Simulation summary

Calculations on NaSrAs (F-43m) with r2SCAN meta-GGA yield a volume of 31.1 Å³/atom. Experimentally, NaSrAs (P-62m) has a volume of 27.04 Å³/atom (diffraction).
With r²SCAN+D3(BJ)-ATM, we obtain for Al6As5Sb (P-4m2) a volume of 23.6 Å³/atom.
With DFT (PBEsol), we obtain for Au2Al2Se3Te (C2) (at 6 GPa) a volume of 21.7 Å³/atom.
Calculations on NbMoV4 (I-4m2) with HSE06 hybrid DFT yield a volume of 14.4 Å³/atom.
Calculations on ZnAl2S4 (P-42m) with DFT (PBEsol) yield a volume of 20.1 Å³/atom. In experiments on ZnAl2S4 (Fd-3m), the volume is 17.88 Å³/atom (diffraction).
With HISS, we obtain for T′-phase La2CuO4 (-1.5% (100) biaxial strain) a volume of 14.0 Å³/atom. Experimentally, unstrained La2CuO4 (Cmce) has a volume of 13.63 Å³/atom (diffraction).
With HSE06 hybrid DFT, we obtain for Y2Sc2AlN5 (Immm) a volume of 12.2 Å³/atom.
Calculations on In2GaAl2P5 (R3m) with r2SCAN meta-GGA yield a volume of 22.5 Å³/atom.
Calculations on MgCd2Zn3O6 (P3m1) with MACE-MPA-0 (machine-learned potential) yield a volume of 13.8 Å³/atom.
Calculations on Rb2AuCuSe2 (C2/m) with SevenNet-0 (machine-learned potential) yield a volume of 34.9 Å³/atom.
With PBEsol+D3, we obtain for AlN (Fm-3m) (-2% (110) biaxial strain) a volume of 8.0 Å³/atom. As measured, unstrained AlN (P63mc) has a volume of 10.43 Å³/atom (diffraction).
Calculations on MgNiP (I4/mmm) with DFT-LDA yield a volume of 13.5 Å³/atom.
Calculations on Cd2SnSiSb4 (I-42m) with SG4 yield a volume of 31.9 Å³/atom.
Calculations on NbW3Si8 (Pmmm) with DFT (PBEsol) yield a volume of 13.6 Å³/atom.
Calculations on Co2N (Pnnm) (+1.6% (001) biaxial strain) with DFT (PBEsol) yield a volume of 8.9 Å³/atom. When unstrained Co2N (Pnnm) is measured, the volume is 9.52 Å³/atom (diffraction).
Calculations on RhCu3 (I4/mmm) with optB88-vdW yield a volume of 12.6 Å³/atom.